Computed values

When Hf1 O6 Pb1 Sr2 in Fm-3m, No. 225 (at 3 gigapascals) is calculated with PBE0@PBE, the calculated VBM–CBM gap is 5.19 eV.
We ran GGA-PBE on O6 Pb1 Sr1 Ti2 in I-42m, No. 121 (biaxial ε∥ = +2.25%, (110) plane) and found that its calculated VBM–CBM gap is 1.79 eV. Experiment gives Pb0.5Sr0.5TiO3 (alloy) an optical gap of 3.55 eV (film).
We ran HSE06@PBE on stishovite (SiO2) and found that its calculated VBM–CBM gap is 7.23 eV. As measured, it has an optical gap of 8.75 eV (single crystal, 290 K, optical absorption threshold).
We ran DFT-LDA on K1 Li1 Te1 in P4/nmm, No. 129 (biaxial ε∥ = +3%, (001) plane) and found that its calculated VBM–CBM gap is 2.54 eV.
When ordered In0.5Ga0.25Al0.25P in P3m1, No. 156 (P3m1 ordering, 30% unlike pairs) is calculated with GGA-PBE, the calculated VBM–CBM gap is 0.72 eV. As measured, In0.5Ga0.25Al0.25P (alloy, F-43m) has a band gap of 2.25 eV (disordered alloy, at direct-indirect crossover composition).
When Bi1 In2 Se4 in P4/nnc, No. 126 is calculated with HSEsol, the calculated VBM–CBM gap is 2.23 eV.
We ran GGA-PBE on a sheet of MoWS4 (+1.5% uniaxial strain in its plane, at right angles to a shortest lattice vector) and found that its calculated VBM–CBM gap is 1.58 eV.
We ran r²SCAN on Zr5Nb3 in Pm and found that its calculated VBM–CBM gap is 0.00 eV.
We ran HSE03 on In3 O6 Ti1 in R3, No. 146 and found that its calculated VBM–CBM gap is 0.00 eV.
We ran r²SCAN on Ag3 Zn1 in P63/mmc, No. 194 and found that its calculated VBM–CBM gap is 0.00 eV.
When a free-standing 2D crystal of Mg1 O1 is calculated with GGA-PBEsol, the calculated VBM–CBM gap is 3.05 eV.
When ordered Sn0.5Si4.5C in Cm, No. 8 is calculated with DFT-LDA, the calculated VBM–CBM gap is 0.00 eV.